Calculated properties

Calculations on the Ni-Al compound Ni₂Al₅ (space group C2/m) with EAM (force field) (remark: doubtful: it relaxed to a cell whose proportions differ from the given one's by over 8%) yield a lowest zone-center optical phonon frequency (negative if imaginary) of 145.1 cm-1.
As measured, bulk Li2GeO3 (Cmc21) has an optical gap of 6.0 eV. With HSE06@PBE, we obtain for a (100)-oriented surface of Li₂GeO₃ (space group Cmc2₁) (film thickness 9.6 Å) a computed lowest direct band-gap energy E_dir of 5.598 eV.
With DFT-PBE, we obtain for a (100)-oriented surface of ordered PbS₀.₅Se₀.₅ (space group Pmmn) (film thickness 6.5 Å) a surface energy of 0.5 J m⁻².
With DFT-r2SCAN, we obtain for Si7Ge (space group P-43m) an incompressibility of 94 GPa.